Calculated properties

[DFT-r2SCAN] CaY2Zn (P4/mmm, #123): volume = 30.3 Å³/atom
[r²SCAN+rVV10] Cs2Li2SnBr6 (C2/m): nearest neighbours (Li–Br) = 2.39 Å, nearest neighbours (Sn–Br) = 2.95 Å, nearest neighbours (Cs–Br) = 3.62 Å
[DFT-r2SCAN] Ti3Co4In (P4/mmm): volume = 13.7 Å³/atom
[r²SCAN+U] K2RaU2O7 (I4/mmm, #139): electron effective mass = 4.00 m_e
[DFT-HSE06] tetragonal CsAuI3 perovskite: theoretical least direct gap = 0.80 eV, theoretical band gap with spin-orbit coupling = 0.73 eV, theoretical least direct gap with spin-orbit coupling = 0.76 eV [experiment: optical gap 1.31 eV (distorted perovskite, optical reflectivity), band gap 1.31 eV]
[r²SCAN+U] CsFeP2O7 (P21/c, #14): nearest neighbours (P–O) = 1.50 Å, nearest neighbours (Fe–O) = 1.99 Å, nearest neighbours (Cs–O) = 2.98 Å
[r²SCAN+rVV10] Ba6RhTe2I3 (C2/m, #12): mean Bader charge (Ba) = 1.25 e, mean Bader charge (Rh) = -2.03 e, mean Bader charge (Te) = -1.44 e, mean Bader charge (I) = -0.87 e
[r²SCAN+rVV10] C14H18N4O2S2Si (C2, #5): distance to the next valence band = 0.25 eV
[r²SCAN+U] SrZnNpO5 (C2/c, #15): field gradient Vzz (Sr) = 12.3 ×10²¹ V/m², field gradient's asymmetry (Sr) = 0.25, quadrupole coupling size (Sr) = 91.0 MHz, highest NQR line (Sr) = 15.1 MHz, field gradient Vzz (Zn) = 3.78 ×10²¹ V/m², field gradient's asymmetry (Zn) = 0.35
[r²SCAN+U+rVV10] K4MnBr6 (R-3c): Curie Weiss temperature = -3.0 K
[DFT-r2SCAN] Nb2CoIrGe2 (Pm, #6): formation energy = -0.59 eV/atom
[DFT-r2SCAN] Bi4V2O11 (P1, #1): bulk modulus = 28 GPa
[DFT-HSE06] CaZnF5 (C2/c, #15): sizes of the largest moments within atomic spheres (Zn) = 0.34 μB, sizes of the largest moments within atomic spheres (F) = 0.20 μB
[r²SCAN+U] Mn2CrTi3(PO4)6 (R3): other spins edge below the valence band top = 2.00 eV, other spins edge above the conduction band bottom = 0.18 eV
[r²SCAN+U] AgTi(SO4)2 (C2/m, #12): electrons per atom (filled shells, O 2p) = 4.9, band centre from the valence band top (filled shells, O 2p) = -5.04 eV
[r²SCAN+rVV10] CrPaTe4 (C2/m, #12): formation energy = -0.69 eV/atom
[DFT-HSE06] Li3Sb (Fm-3m): theoretical least direct gap = 3.03 eV, theoretical band gap with spin-orbit coupling = 0.98 eV, theoretical least direct gap with spin-orbit coupling = 2.82 eV [experiment: band gap 1.25 eV (β); Li3Sb (Fm-3m): smallest direct gap 3.1 eV (film, optical)]
[DFT-r2SCAN] Sc3PtIn3Sn2 (P-62m, #189): wavelength (dip in reflectance) = 560 nm, reflectance (dip in reflectance) = 45 %
[DFT-r2SCAN] HfTiSbP (P63mc): volume = 19.3 Å³/atom
[DFT-r2SCAN] Nb4C2AsP (P-6m2, #187): resistivity times mean free path along worst axis = 13.1 ×10⁻¹⁶ Ω m²
[DFT-r2SCAN] Au5Zn (P4/mmm, #123): theoretical band gap = 0.00 eV
[DFT-r2SCAN] Ni5Cu2SiB2 (P4/mbm, #127): field gradient Vzz (Cu) = -1.18 ×10²¹ V/m², field gradient's asymmetry (Cu) = 0.17, quadrupole coupling size (Cu) = 6.25 MHz, highest NQR line (Cu) = 3.14 MHz, field gradient Vzz (Si) = 2.41 ×10²¹ V/m², field gradient's asymmetry (Si) = 0.00
[DFT-r2SCAN] Rb3Ag2HgF9 (P-3m1, #164): states at the Fermi level = 0.093 per eV per atom
[DFT-r2SCAN] Ba3Ge2 (P4/mbm, #127): theoretical band gap = 0.00 eV
[r²SCAN shifted to the HSE06 gap] BaSiN2 (Cmce): refractive index at 589 nm (along a) = 2.23, refractive index at 589 nm (along b) = 2.21, refractive index at 589 nm (along c) = 2.23
[r²SCAN+U] FeV(PO4)2F2 (P-1, #2): bulk over shear modulus = 1.29, longitudinal sound speed = 6.37 km/s, transverse sound speed = 3.94 km/s, mean sound speed = 4.34 km/s, Debye temperature = 570 K, minimum lattice thermal conductivity = 1.5 W/(m K)
[DFT-r2SCAN] InSnF6 (Fm-3m, #225) (remark: metallic, and in good metals electrons carry most of the heat): bulk over shear modulus = 2.68, longitudinal sound speed = 5.77 km/s, transverse sound speed = 2.88 km/s, mean sound speed = 3.23 km/s, Debye temperature = 364 K, minimum lattice thermal conductivity = 0.92 W/(m K)
[r²SCAN+U] Ba2Fe(BO3)2 (P-1, #2): electrons per atom (filled shells, Ba 5p) = 5.9, band centre from the valence band top (filled shells, Ba 5p) = -11.96 eV, electrons per atom (filled shells, Fe 3d) = 6.2, band centre from the valence band top (filled shells, Fe 3d) = -3.38 eV, electrons per atom (filled shells, B 2p) = 1.0, band centre from the valence band top (filled shells, B 2p) = -5.52 eV
[DFT-r2SCAN] Ca3GaAs3 (Pnma): electron mass (along b) = 0.14 m_e, electron mass (along a) = 0.58 m_e, electron mass (along c) = 2.6 m_e
[DFT-r2SCAN] Ba4PtGa3 (Pmm2, #25): bulk modulus = 28 GPa
[DFT-HSE06] Fr2NiI5 (I4mm, #107): sizes of the largest moments within atomic spheres (Ni) = 1.30 μB
[DFT-r2SCAN] Ca2Au7Ge2 (C2/m, #12): interband ε2 (0.5 eV) = 79, interband ε2 (0.75 eV) = 56, interband ε2 (1 eV) = 47, interband ε2 (1.25 eV) = 32, interband ε2 (1.5 eV) = 24, interband ε2 (2 eV) = 15